First-principles data

1. V5Pt (space group Cmmm): r²SCAN+SOC electronic DOS in a window of about ±0.2 eV centered on the Fermi energy 0.802 states/eV per atom
2. LaSeO<sub>3</sub>F (space group P-1), ε_[001] = -3%, uniaxial: GW (G₀W₀@r²SCAN) calculated smallest direct gap 7.517 eV
3. Mo<sub>2</sub>TiSi<sub>2</sub>C<sub>5</sub> (space group R3m): r2SCAN (remark: without LO-TO splitting) highest optical phonon frequency at Γ 788 cm^-1
4. SnIn2GeN4 (space group I-42m): PBEsol electronic DOS in a window of about ±0.2 eV centered on the Fermi energy 0.127 states/eV per atom
5. Na2PtF6 (space group Fm-3m): vdW-DF2 (remark: without LO-TO splitting) highest optical phonon frequency at Γ 558 cm^-1
6. KLi2F3 (space group I4/mmm), on the lattice of RbLi2F3: r2SCAN average nearest-neighbor distance 2.063 Å, average distance from the K site to its 22 nearest neighbors 3.106 Å
7. Zn<sub>4</sub>CdS<sub>3</sub>Te<sub>2</sub> (space group R3m), 4 GPa: HSE12s V/N 23.1 Å3/atom
8. Sr<sub>3</sub>Na<sub>3</sub>P<sub>2</sub>Sb (space group P-62m): r2SCAN V/N 27.3 Å3/atom
9. HfAuNiZn (space group F-43m): PBEsol (remark: without LO-TO splitting) highest optical phonon frequency at Γ 157 cm^-1
10. YbCs<sub>2</sub>Cl<sub>4</sub> (space group I4/mmm), biaxially strained by +1.5% in the (001) plane, cell otherwise fixed: r²SCAN50 calculated smallest direct gap 6.929 eV, energy relative to the unstrained structure 2.488 meV/atom, ⟨σ<sub>∥</sub>⟩ (tension positive) 0.705 GPa
11. GeHfO<sub>3</sub> (space group R3m): vdW-DF-C09 CBM effective mass 0.70 mₑ
12. Mg<sub>5</sub>SSe<sub>4</sub> (space group Immm): DD-RSH-CAM calculated smallest direct gap 3.066 eV
13. SrBa<sub>3</sub>Ge<sub>2</sub>S<sub>8</sub> (space group Pm), keeping the Ba<sub>3</sub>SrGe<sub>2</sub>Se<sub>8</sub> lattice: HSE06 calculated smallest direct gap 3.519 eV
14. Cr3Si (space group Pm-3n), -2.4% biaxial strain in the (001) plane: revTPSS electronic DOS in a window of about ±0.2 eV centered on the Fermi energy 0.633 states/eV per atom, energy relative to the unstrained structure 25.67 meV/atom, ⟨σ<sub>∥</sub>⟩ (tension positive) -16.10 GPa
15. SiGe<sub>4</sub>C (space group P3m1), 1.5 GPa: r2SCAN cell length a 3.727 Å, c-axis lattice parameter 9.193 Å, crystal density 4.963 g cm⁻³, average nearest-neighbor distance 2.198 Å, shortest Si nearest-neighbour distance 2.319 Å, longest Si bond length in the first coordination shell 2.394 Å
16. BaRu2GeAs (space group I4mm): PBEsol formation enthalpy -0.58 eV atom⁻¹
17. In2B4As3N3 (space group P3m1): mBEEF electronic DOS in a window of about ±0.4 eV centered on the Fermi energy 0.143 states/eV per atom
18. KTaO<sub>3</sub> (potassium tantalate) (space group Pm-3m), [110]–[001] shear strain: +3.6%: r2SCAN calculated band-gap energy 2.55 eV; vs experiment: unstrained KTaO3 (perovskite, Pm-3m): band gap = 3.6 eV
19. AlMnO<sub>3</sub> (space group R-3): PBEsol+SOC (remark: not the ground state) magnetic moment 0.80 μB per atom
20. GaTi<sub>4</sub>C<sub>2</sub>S (space group P-6m2): LDA V/N 12.4 Å3/atom
21. Cd3ZnSe4 (space group Amm2), +1.2% shear strain between [010] and [100]: Stillinger-Weber (force field) (remark: without LO-TO splitting) highest optical phonon frequency at Γ 303 cm^-1
22. SnSi<sub>5</sub>C<sub>6</sub> (space group P3m1), biaxially strained by -2.4% in the (0001) plane: HSE06 calculated band-gap energy 1.26 eV
23. Bi<sub>2</sub>AlBaLi (space group I-4m2): r2SCAN (remark: doubtful: the gap is so narrow that the bands may be inverted) CBM effective mass 0.04 mₑ
24. Au<sub>5</sub>Ca (space group F-43m): PET-OMAD-S (machine-learned potential) formation enthalpy -0.40 eV atom⁻¹
25. Cd3Zn4Se7 (space group R3m), +2% biaxial strain in the (0001) plane: r2SCAN V/N 25.9 Å3/atom
26. MgTe (magnesium telluride) (space group P4<sub>2</sub>/mnm): HSE06 V/N 35.2 Å3/atom; vs experiment: MgTe (P63mc): volume = 32.42 Å³/atom (diffraction)
27. Pd<sub>5</sub>Sr (space group P6/mmm): PBEsol electronic DOS in a window of about ±0.2 eV centered on the Fermi energy 0.902 states/eV per atom, G<sub>VRH</sub> 57.02 GPa, polycrystalline Young's modulus (Hill) 149.2 GPa, C<sub>11</sub> 188.0 GPa, C<sub>12</sub> 86.60 GPa, C<sub>13</sub> 95.50 GPa
28. 2H-MoTe2 (space group P63/mmc), -1% biaxial strain in the (0001) plane: BEEF-vdW V/N 26.5 Å3/atom; vs experiment: unstrained MoTe2 (P63/mmc): volume = 24.96 Å³/atom (diffraction)
29. HgCdSe<sub>2</sub> (space group Cm), biaxially strained by -1.5% in the (001) plane: PBEsol softest optical mode frequency at q = 0 (negative if unstable) 19.87 cm^-1
30. GeC (germanium carbide) (space group R-3m), biaxially strained by -1% in the (0001) plane: r2SCAN energy relative to the unstrained structure 3.763 meV/atom, ⟨σ<sub>∥</sub>⟩ (tension positive) -4.830 GPa
31. Pt5Pd (space group P4/mmm): HSE06 electronic DOS in a window of about ±0.2 eV centered on the Fermi energy 1.336 states/eV per atom
32. ZnCuAgSiSe<sub>4</sub> (space group I-4): PBEsol calculated band-gap energy 0.65 eV